Computed values

Task: estimate the DFT-r2SCAN result for Hg₂SSe [P4̄m2].
Answer: volume 28 Å³ per atom

Task: estimate the DFT-PBEsol result for YSc₂AlN₄ [Pmm2].
Answer: volume 11 Å³ per atom

Q: What does DFT-PBEsol give for La2Ti2O5Te [P4/mmm]?
A: The volume is 15 Å³ per atom.

Task: estimate the DFT-PBE result for TaNbCo₆ [P4/mmm] (at 12 GPa).
Answer: volume 12 Å³ per atom

Q: What does MACE-MPA-0 (machine-learned potential) give for NaZn2 [Fd-3m] (at 2.5 GPa)?
A: The volume is 18 Å³ per atom.

In experiments on Pt3Zn (Pm-3m), the volume is 14.75 Å³/atom (diffraction).
Task: estimate the DFT-PBE result for L12 Pt₃Zn.
Answer: volume 15 Å³ per atom

Task: estimate the DFT-PBE result for PdNi5Sn2 [Pmm2].
Answer: volume 14 Å³ per atom

Task: estimate the MACE-MPA-0 (machine-learned potential) result for Ba₂ZrHfO₆ [P4/mmm].
Answer: volume 15 Å³ per atom

Q: What does DFT-PBE give for GaAl₄P₅ [R3m]?
A: The volume is 21 Å³ per atom.

Q: What does PET-OMat-S (machine-learned potential) give for Ga₃AlN₄ [Pm] (biaxially strained by -1% in the (001) plane)?
A: The volume is 11 Å³ per atom.

Task: estimate the DFT-PBE result for Hf₂ZrGeO₈ [C2/m].
Answer: volume 11 Å³ per atom

Q: What does DFT-PBEsol give for Zr₃NiSi₄ [Pm]?
A: The volume is 16 Å³ per atom.